TiZrSi2 (space group P21/m), (010) slab, 5.5 Å thick / DFT-PBE / work function Φ: 4.0 eV
tungsten monophosphide (WP) (space group P63mc), (10-10) slab, 10.4 Å thick / WC / work function Φ: 4.8 eV
L10 CuAu, (110) slab, 8.0 Å thick / DFT-PBE / work function Φ: 5.0 eV
GeSc2SeTe3, neutral Ge vacancy (V_Ge) in a sheet, calculated in a cell of 28 atoms / DFT (LDA) (remark: doubtful) / work function Φ: 5.8 eV
TiMoSi2 (space group Pmn21), (100) surface, 7.9 Å film / DFT (LDA) / work function Φ: 4.6 eV
PdTa2Se6, Cl substituting for Se (Cl_Se) (site 3 of 3) in a sheet, dopant: Cl, 8.33% / optB88-vdW / work function Φ: 4.9 eV
Al2Cu, (101) film, about 8 Å thick, with Rh for the outermost Cu / DFT-PBEsol / work function Φ: 4.7 eV
Al3Li, (100)-oriented slab, slab thickness of about 10 Å / DFT-PBE / work function Φ: 4.0 eV
iridium(IV) oxide (IrO2) (space group Pa-3), (110) slab, 3.4 Å thick / DFT-PBE / work function Φ: 4.9 eV
Al2Ti, (010)-oriented slab, slab thickness of about 12 Å / DFT-PBE / work function Φ: 4.0 eV
AuMg3, (0001)-oriented slab, ca. 8 Å thick, outermost magnesium exchanged for manganese / DFT-PBE / work function Φ: 3.7 eV
PdCoSi2 (space group P21/m), (010) slab, 6.6 Å thick / DFT-PBE / work function Φ: 4.7 eV
NbTaTiC3 (space group P3m1), (11-20) slab, 6.2 Å thick / DFT-r2SCAN / work function Φ: 4.0 eV
TiZrN (space group Pmn21), (100) slab, 4.7 Å thick / DFT-PBEsol / work function Φ: 3.4 eV
Al4Ti (space group C2/m), (100) slab, 3.6 Å thick / DFT-PBE / work function Φ: 4.4 eV
Al, (110) film, about 7 Å thick / DFT-r2SCAN / work function Φ: 4.0 eV
TiZrN2 (space group P4/mmm), (110) slab, 6.7 Å thick / DFT-PBEsol / work function Φ: 2.6 eV
Ge2S3Se, P substituting for S (P_S) (site 1 of 3) in a sheet, dopant: P, 16.7% / DFT-PBEsol (remark: doubtful) / work function Φ: 5.7 eV
NaCl-type hafnium(IV) carbide, (001) slab, 20.7 Å thick / DFT (LDA) / work function Φ: 4.4 eV; vs expt.: HfC (Fm-3m): work function = 3.4 eV
tetragonal tungsten silicide, (100) slab, 4.8 Å thick / DFT-PBE / work function Φ: 5.0 eV; vs expt.: WSi2 (I4/mmm): work function = 4.7 eV (300 K)
fluorite-type nickel disilicide, (111) slab, 6.2 Å thick / DFT (LDA) / work function Φ: 4.7 eV; vs expt.: NiSi2 (Fm-3m): work function = 5.03 eV
ZB indium monophosphide, (110) slab, 12.5 Å thick / AM05 (remark: doubtful: the run may have ended in a false, metastable or unconverged electronic or spin state) / work function Φ: 5.3 eV; vs expt.: work function = 4.65 eV ((110) face)
tantalum disulphide (TaS2), neutral S vacancy (V_S) in a sheet, calculated in a cell of 36 atoms / DFT-PBEsol (remark: doubtful) / work function Φ: 5.1 eV
TiSSe, neutral Se vacancy (V_Se) in a sheet, calculated in a cell of 36 atoms / DFT-PBEsol (remark: doubtful) / work function Φ: 5.3 eV